First-principles data

HSE06@PBE run on B2NP (R3m) finished: theoretical energy gap = 1.03 eV
PBEsol+D3(BJ) run on Ga2AlPAs2 (Cm), (010) surface, 4.0 Å film finished: theoretical energy gap = 1.81 eV
DFT-PBEsol run on TaVO₅ (P2₁/m), sheet, 2-layer slab finished: theoretical energy gap = 1.83 eV
HSE06@PBE run on wurtzite CdTe finished: theoretical energy gap = 1.28 eV; vs lab value: CdTe (P63mc): band gap 1.47 eV (film, UV-Vis absorption)
DFT-PBE run on IrCoNi₂Si₄ (Pm) finished: theoretical energy gap = 0.00 eV
WC run on A7 Sb, (112̄0) face, 19.5 Å slab finished: theoretical energy gap = 0.00 eV; vs lab value: bulk Sb (amorphous): band gap 0.1 eV
DFT-PBE run on Nb (Im-3m), (110) surface, 6.9 Å film finished: theoretical energy gap = 0.00 eV; vs lab value: bulk Nb (Im-3m): band gap 0 eV (a metal, no gap)
HSE06@PBE run on RbAuI₃ (C2/m), (100) face, 11.7 Å slab finished: theoretical energy gap = 1.24 eV; vs lab value: bulk RbAuI3 (distorted double perovskite, monoclinic, C2/m): band gap 1.11 eV (powder absorption spectroscopy)
DFT-PBEsol run on Sr₄SSe₃ (R3̄m), (101̄0) face, 6.3 Å slab finished: theoretical energy gap = 1.07 eV
DFT-PBE run on alpha-FeSO4 (Cmcm) (remark: doubtful: the gap is so narrow that the bands may be crossed or inverted) finished: theoretical energy gap = 0.05 eV
DFT (LDA) run on AgCu₂Sn (Cmcm), (001) face, 6.6 Å slab finished: theoretical energy gap = 0.00 eV
PBE+D3 run on In₂GaAlAs₂P₂ (Pmm2) finished: theoretical energy gap = 0.63 eV
DFT-PBE run on monoclinic InGaO3 (C2/m) finished: theoretical energy gap = 1.51 eV; vs lab value: band gap 3.3 eV (β-Ga2O3 type, approximate)
DFT-PBEsol run on HfTiN₂ (P6̄m2) finished: theoretical energy gap = 0.00 eV
DFT-r2SCAN run on Fe₅Ni₂ (C2/m), (100) face, 12.2 Å slab finished: theoretical energy gap = 0.00 eV
DFT-PBE run on TiNbP2 (Imm2), (100) surface, 8.3 Å film finished: theoretical energy gap = 0.00 eV
DFT-PBEsol run on Al₆SbP₂As₃ (P31m) finished: theoretical energy gap = 1.55 eV
DFT-PBEsol run on Cs, (110) film, approximately 8 Å thick, with Ba on the outermost Cs sites finished: theoretical energy gap = 0.00 eV
r2SCAN+rVV10 run on BiSbTe3 (R3m) finished: theoretical energy gap = 0.23 eV
DFT-PBE run on chalcopyrite AgInSe2 (I-42d), (110) surface, 12.9 Å film finished: theoretical energy gap = 0.85 eV; vs lab value: bulk AgInSe2 (I-42d): band gap 1.2 eV (powder, optical band gap)
HSE06@PBE run on 3R-MoSe₂ finished: theoretical energy gap = 1.16 eV; vs lab value: MoSe2 (3-layer polytype, R3m): optical gap 1.4 eV (nanostructure, 2 layers, 4 K, photoluminescence)
PBE0 run on CdTaVO6 (Cm) finished: theoretical energy gap = 4.19 eV
PBE0@PBE run on InAl2P2As (Imm2), (100) surface, 6.0 Å film finished: theoretical energy gap = 1.80 eV
HSE06@PBE run on chalcopyrite ZnSiP₂, (110) face, 5.7 Å slab finished: theoretical energy gap = 0.91 eV; vs lab value: bulk ZnSiP2 (chalcopyrite, I-42d): band gap 2.15 eV (single crystal, 77 K, pseudodirect, lowest of three valence bands, polarized optical absorption)
PBE0@PBE run on NaAlSSe (R3m) finished: theoretical energy gap = 3.36 eV
LDA (VWN) run on In₂SeS (P3̄m1), sheet, 4-layer slab finished: theoretical energy gap = 0.67 eV
DFT-PBE run on Sc₃InN₄ (Pmmm) finished: theoretical energy gap = 0.68 eV
PBE0@PBE run on Sb₂SeTe₂ (R3m), sheet, 1 ML finished: theoretical energy gap = 1.71 eV; vs lab value: bulk Sb2SeTe2 (R-3m): band gap 0.34 eV (296 K, optical transmission)
DFT-r2SCAN run on VC (P6̄m2) finished: theoretical energy gap = 0.00 eV; vs lab value: VC (NaCl type, Fm-3m): band gap 0 eV (a metal, no gap)
DFT-PBEsol run on FeMoSi₂, (001) film, slab thickness of about 9 Å, surface indexed in the ordered cell finished: theoretical energy gap = 0.00 eV
DFT-HSE06 run on MoTe2, sheet finished: theoretical energy gap = 0.00 eV
revPBE run on TiPt₂TeSSe₄, sheet (remark: doubtful: the gap is so narrow that the bands may be crossed or inverted) finished: theoretical energy gap = 0.05 eV